First-principles data

potassium hexafluoroantimonate in Fm-3m, #225 | r²SCAN | volume 23.2 Å³/atom
In4Os3TcO14 in R-3m, double counting: following, bands: r2scan, kelvin: 600 | r2SCAN+DMFT at 600 K | proportion of states on the magnetic ions at the poorer edge of the DMFT band gap, defined as 0 if the gap is absent or set by a broad band 0.00 %
B<sub>22</sub>C<sub>4</sub>Si<sub>3</sub> (010) in P1, #1 | r²SCAN (remark: may be polar) | surface energy σ 2.70 J/m2
CuF<sub>7</sub>SrZn in Pnma, #62 | r²SCAN | calculated lowest direct bandgap 1.83 eV
BiNbO4 in P3 | a learned potential, on a structure that the potential relaxed and DFT didn't | V<sub>MLIP</sub> (MLIP-relaxed geometry, not DFT-relaxed) 19.43 Å³/atom | ΔE<sub>f</sub> with both energy and relaxation from an ML potential instead of DFT -2.055 eV per atom | ML-potential decomposition energy (negative if stable, structure relaxed by the potential and not by DFT) 186 meV atom⁻¹; vs observed: BiNbO4 (P-1): volume = 13.55 Å³/atom (diffraction)
orthorhombic GdO<sub>3</sub>Ti | r2SCAN+U | calculated lowest direct bandgap 1.14 eV
As<sub>2</sub>CuF<sub>12</sub>O<sub>8</sub>S<sub>4</sub> (010) in P2<sub>1</sub>/c, #14 | r2SCAN+rVV10 | VBM depth below vacuum 7.93 eV
LiAlB4C4 in C2/m | HSE | calculated electronic band gap 1.29 eV
beryllium silicate in Pc, #7 | r²SCAN | density 3.00 g/cm³ | ΔE vs. competing phases 75 meV atom⁻¹ | cohesive energy 6.31 eV per atom; vs observed: Be2SiO4 (phenacite, R-3): density = 3 g/cm³
NaLiS in P4/nmm | r2SCAN+rVV10 | K<sub>0</sub> 39 GPa
CrTaTi in P4<sub>1</sub>22, #91 | r²SCAN | max. atomic moment 1.78 Bohr magnetons | saturation magnetisation μ_0M_s 0.00 T | absolute DOS spin polarization at E<sub>F</sub> 0.00 % | energy gain of the FM state over the most stable alternative spin configuration -76 meV per magnetic atom
Na2BeS2 in Ibam | HSE | calculated electronic band gap 4.73 eV
arsenic(III) oxide in I2<sub>1</sub>3, #199 | HSE | calculated lowest direct bandgap 2.99 eV; vs observed: As2O3 (monoclinic, P21/c): band gap = 4.0 eV
O<sub>4</sub>STi in Pnma, #62 | r2SCAN+U+rVV10 | net spin moment 0.00 μB/atom
SrW5Si3 in Pmma | r²SCAN (remark: the magnetic order is undecided) | net spin moment 0.01 μB/atom
AlCo<sub>4</sub>Mn<sub>3</sub> (110) in Im-3m, #229 | r²SCAN | surface energy σ 2.42 J/m2
CuPt<sub>4</sub>Sb<sub>3</sub> in P6<sub>3</sub>/mmc, #194 | r2SCAN+rVV10 | E<sub>f</sub> -0.32 eV per atom
O<sub>5</sub>Sc<sub>2</sub>Sn in P-1, #2 | r2SCAN+rVV10 | ΔE vs. competing phases 54 meV atom⁻¹ | cohesive energy 6.39 eV per atom
CuNi<sub>2</sub>Pd<sub>3</sub> in C2/m, #12 | r²SCAN | volume 13.1 Å³/atom
Cr<sub>2</sub>CuV in P4/mmm, #123 | r²SCAN | density 6.84 g/cm³ | ΔE vs. competing phases 226 meV atom⁻¹ | cohesive energy 3.66 eV per atom | N(E<sub>F</sub>) 0.99 per eV per atom
FeInNiO<sub>4</sub> in P2<sub>1</sub>/m, #11 | r2SCAN+U | net spin moment 0.00 μB/atom; vs observed: FeInNiO4 (spinel, Fd-3m): saturation moment per atom = 0.357 μB
MgNiFeRuO6 in R3 | HSE | calculated electronic band gap 2.12 eV
MgHgTe2 in I-42d | r²SCAN | r2SCAN high-frequency relative permittivity 7.62
Hg<sub>5</sub>NiPd<sub>6</sub> in P4/mmm, #123 | r²SCAN | E<sub>f</sub> -0.17 eV per atom
N<sub>2</sub>SrV in P4/nmm, #129 | PBEsol+DMFT at 600 K, paramagnetic | largest equal-time local moment ⟨m_z²⟩^(1/2) from dynamical mean-field theory (DMFT) 1.71 Bohr magnetons | largest long-lived local moment of the paramagnet along a single axis from dynamical mean-field theory 0.87 Bohr magnetons | paramagnetic DMFT band gap 0.0 eV
CuGaAlPN4 in I-4, tetragonal | r²SCAN | K<sub>0</sub> 215 GPa
Ag<sub>3</sub>GaI<sub>4</sub> in Cm, #8, compare: mixture | RPBE against the same mixture relaxed again | ΔE<sub>RPBE</sub> vs. competing-phase mixture 64 meV atom⁻¹
BiIrO<sub>3</sub> in C2/c, #15, no spin | r2SCAN+rVV10 | E<sub>f</sub> -1.02 eV per atom
Ba<sub>2</sub>Pb<sub>2</sub>Sn<sub>4</sub>Sr in P-3m1, #164 | r2SCAN+rVV10 | shear modulus μ 21 GPa | Young's modulus 53 GPa
CaO<sub>6</sub>Ta<sub>3</sub> in Immm, #71 | r2SCANh | volume 12.0 Å³/atom
2H-tungsten diselenide | r2SCAN+rVV10 | volume 20.7 Å³/atom; vs observed: volume = 20.26 Å³/atom (diffraction)
Bi<sub>3</sub>Ni<sub>3</sub>Ti<sub>2</sub> in Cmcm, #63 | r2SCAN+rVV10 | net spin moment 0.07 μB/atom